formula  space group  case  method  remark  result  experiment
orthorhombic nickel indium antimonide (Ni2InSb)  Immm, no. 71  under an applied pressure of 6 GPa  DFT (PBE)  -  density of states within about 0.2 eV of the Fermi energy 0.522 states/eV per atom; average band velocity magnitude at E_F 4.724 10⁵ m/s  -
chromium sulfide bromide  -  free-standing 2D crystal, +1.2% in-plane uniaxial strain perpendicular to the shortest lattice vector  PET-OMat-S (machine-learned potential)  -  E(ε) − E(0) 1.203 meV atom⁻¹; uniaxial stress as force per unit width (positive for tension) 1.122 N/m  -
anatase (titanium dioxide)  -  -  DFT (PBEsol)  -  ε_s 48.5  static permittivity = 31 (anatase, 298 K, at 1 MHz)
orthorhombic vanadium silicide (VSi)  Cmmm, no. 65  -  SCAN  -  density of states within about 0.2 eV of the Fermi energy 0.652 states/eV per atom  -
MgPd  Pm-3m  on the lattice of MgAg  DFT (PBEsol)  -  density of states within about 0.2 eV of the Fermi energy 0.482 states/eV per atom  -
trigonal V2Sn3S8Se2  P3m1, no. 156  ε_biax = -3% in the (0001) plane  DFT (r2SCAN)  -  magnetic moment per atom 0.14 Bohr magnetons per atom  -
rhombohedral scandium yttrium aluminum nitride (Sc4YAl2N7)  R3m, no. 160  under an applied pressure of 12 GPa  PET-OMAD-S (machine-learned potential)  -  atomic volume 10.2 Å3/atom  -
monoclinic GeSi3O8  C2, no. 5  ε_biax = -2.25% in the (001) plane  DFT (PBEsol)  -  theoretical minimum vertical band gap 4.798 eV  -
MoS2  -  sheet, +1.6% uniaxial strain in its plane, at right angles to a shortest lattice vector, other dimensions held  SevenNet-l3i5 (machine-learned potential)  -  lowest zone-centre optic mode frequency (negative when imaginary) 243.8 cm-1  -
monoclinic Ta2WCN2  Pm, no. 6  +2.4% strain applied along the [001] axis  DFT (r2SCAN)  -  d_max from W to its first coordination shell 2.162 Å; mean lateral strain ε_lat -0.625 %  -
monoclinic GeSi2N4  Pm, no. 6  under uniaxial strain of +3% in the [100] direction, other dimensions fixed  HSE06@PBE  -  theoretical energy gap 4.92 eV  -
tetragonal lanthanum scandium ruthenium oxide (La2ScRuO6)  P4/mmm, no. 123  -  SevenNet-l3i5 (machine-learned potential)  without LO-TO splitting  ω_max(Γ) 758 cm-1  -
orthorhombic Al4PAs2Sb  Pmm2, no. 25  ε_biax = +1% in the (001) plane  DFT (PBEsol)  doubtful  ε_s 12.2  -
TiMn2  P63/mmc  -  revPBE  -  density of states within about 0.4 eV of the Fermi energy 1.277 states/eV per atom  -
monoclinic intermetallic Ag2CuAl  P2/m, no. 10  -  DFT (LDA)  -  density of states within about 0.4 eV of the Fermi energy 0.252 states/eV per atom  -
orthorhombic indium gallium aluminum arsenide (In2GaAlAs4)  Pmm2, no. 25  -  CHGNet 0.3.0 (machine-learned potential)  -  atomic volume 26.5 Å3/atom  -
NiAs-type molybdenum mononitride  -  ε_biax = -2% in the (0001) plane  DFT (PBEsol)  -  lattice parameter a 2.773 Å; cell parameter along the c axis 5.713 Å; density 9.601 g/cm^3; ⟨d_NN⟩ 2.145 Å; shortest center-to-vertex distance in the N coordination polyhedron 2.145 Å; d_max from N to its first coordination shell 2.145 Å  unstrained MoN (hexagonal): density = 9.2 g/cm³ (298 K)
tetragonal W2TiGeSi5  I4mm, no. 107  -  PET-MAD-S 1.6 (machine-learned potential)  -  atomic volume 13.8 Å3/atom  -
YSc3Al2N6  C2  +1% biaxial strain in the (001) plane  DFT (PBE)  -  electron band mass 0.33 mₑ  -
rhombohedral intermetallic NbTiAl10  R-3, no. 148  -  DFT (r2SCAN)  -  density of states within about 0.4 eV of the Fermi energy 0.437 states/eV per atom  -
tetragonal lithium chloride  I4/mmm, no. 139  -  HSE06@PBE  -  theoretical minimum vertical band gap 7.196 eV  LiCl (rock salt, Fm-3m): band gap = 9.4 eV (mostly low-temperature values)
orthorhombic Ag5PS4Cl2  Amm2, no. 38  +1.6% equibiaxial strain in (010), other strain components zero  GLLB-SC  -  electron band mass 0.25 mₑ  -
Cr3MnGaSn  P4mm  on the lattice of Cr3MnGaAl  DFT (r2SCAN)  -  density of states within about 0.2 eV of the Fermi energy 0.710 states/eV per atom  -
WS3  Pm-3m  -  DFT (PBE)  -  c44 21.10 GPa; Poisson's ratio (Voigt–Reuss–Hill average) 0.315; polycrystalline P-wave velocity 5.748 km/s; isotropic aggregate V_S 2.988 km/s; Debye temperature derived from elastic moduli 337.2 K  -
cobalt blue (CoAl2O4)  -  -  PET-OMat-S (machine-learned potential)  not the ground state  atomic volume 9.8 Å3/atom  -
Ge2SiN4  Pm  -  DFT (PBE)  -  theoretical minimum vertical band gap 3.035 eV  -
Cd6S3SeTe2  P3m1  -0.75% uniaxial strain along [11-20]  PBE+D3(BJ)  -  theoretical energy gap 0.00 eV  -
monoclinic chromium cobalt nickel boride (CrCoNi2B4)  Pm, no. 6  ε_biax = +0.75% in the (001) plane  MACE-MPA-0 (machine-learned potential)  -  atomic volume 8.1 Å3/atom  -
AlB2P2Sb  P3m1  at 2.5 GPa  DFT (PBE)  -  theoretical energy gap 0.32 eV  -
1T-TiSe2  P-3m1  +1.6% biaxial strain in the (0001) plane, other dimensions held  rev-vdW-DF2  without LO-TO splitting  ω_max(Γ) 286 cm-1  -
trigonal gold chromium sulfide (AuCrS2)  P-3m1, no. 164  in the unit cell of AuCrSe2  DFT (PBE)  -  density of states within about 0.2 eV of the Fermi energy 0.211 states/eV per atom; average band velocity magnitude at E_F 3.136 10⁵ m/s; spin polarisation of the electronic states near the Fermi level 48.69 %; largest local magnetic moment (spin contribution) 3.127 μB  -
LiBC  P63/mmc  -  DFT (PBE)  -  ε_s 17.1  static permittivity = 15 (Lorentz-oscillator fit of infrared reflectivity)